Cd2InAsO2 (space group No. 139); r²SCAN (remark: doubtful: it includes the strain energy of another functional's geometry); formation enthalpy: -0.7 eV atom⁻¹
Ti3NiPd2Ge3 (space group Amm2); GGA-PBE; mean atomic volume: 15 Å³/atom
NbMoN2 (space group No. 156), at 12 GPa; GGA-PBEsol; mean atomic volume: 12 Å³/atom
CaPbZr2O6 (space group No. 38); GGA-PBEsol (remark: without LO-TO splitting); highest Γ-point phonon frequency: 755 1/cm
Zr3GeO8 (space group No. 47); HSE06@PBE; calculated band gap: 3.1 eV
In3NSb2 (space group No. 156); GGA-PBEsol; mean density of states in a window of roughly ±0.2 eV centred on E_F: 0.276 states/eV per atom
Mo2S3Se (space group P3m1), +3% biaxial strain in the (0001) plane, other dimensions held; PBE+D3(BJ); reciprocal of the direction-averaged inverse hole effective mass: 0.671 m₀; E(ε) − E(0): 24.57 meV/atom; half-trace of the in-plane stress tensor (compression negative): 7.180 GPa
VWMoSi6 (space group No. 42); PET-MAD-S 1.6 (machine-learned potential); formation enthalpy: -0.4 eV atom⁻¹
Mo2Se3Te (space group No. 156); rev-vdW-DF2; length of lattice vector a: 3.360 angstrom; c lattice constant: 13.27 angstrom; density: 7.122 g/cm^3; ⟨d_NN⟩: 2.575 angstrom
NiMn2NbO8 (space group No. 15); r²SCAN; largest on-site spin moment: 3.010 μB
MgCdS2 (space group No. 156); GGA-PBE; wavenumber of the lowest-lying optical phonon at the Brillouin zone centre (negative if imaginary): 64.04 1/cm; orientationally averaged electronic relative permittivity ε_r,∞: 4.912; zero-frequency electronic refractive index (directional average): 2.216
CdSeMoO6, sheet; GGA-PBEsol; E_vac − E_CBM: 5.1 eV
W3ReS4Se4 (space group No. 156); PBE+D3(BJ); formation enthalpy: -0.6 eV atom⁻¹
BaSrHf2O6 (space group No. 121); r²SCAN (remark: doubtful); reciprocal of the direction-averaged inverse hole effective mass: 2.304 m₀
PtSeTe (space group No. 156), at 1 GPa; PBE+D3(BJ); mean atomic volume: 21 Å³/atom
SnWO5 (space group No. 31); GGA-PBE; mean atomic volume: 14 Å³/atom
CdHgCl4 (space group No. 12); r2SCAN+D3(BJ); bulk modulus: 22 GPa
Zr2MoN3 (space group No. 164); GGA-PBEsol; mean atomic volume: 11 Å³/atom
B13N2 (space group No. 166), at 16 GPa; GGA-PBEsol; mean atomic volume: 7 Å³/atom; vs lab value: B13N2 (R-3m) at ambient pressure: volume = 7.00 Å³/atom (297 K, diffraction)
α-lithium aluminum hexahydride, uniaxially strained by +2% along [0001]; HSE06@PBE; calculated band gap: 4.5 eV
InBi2FeO6 (space group No. 146); GGA-PBEsol; formation enthalpy: -1.3 eV atom⁻¹
Pt2Ru2GeSi3 (space group No. 6); PW91 (remark: doubtful); mean density of states in a window of roughly ±0.2 eV centred on E_F: 0.114 states/eV per atom
Ge7Si5 (space group No. 156), biaxially strained by +3% in the (10-10) plane; r²SCAN; mean atomic volume: 23 Å³/atom
PAsO4 (space group Pnma), -1% biaxial strain in the (100) plane; LDA; calculated band gap: 4.8 eV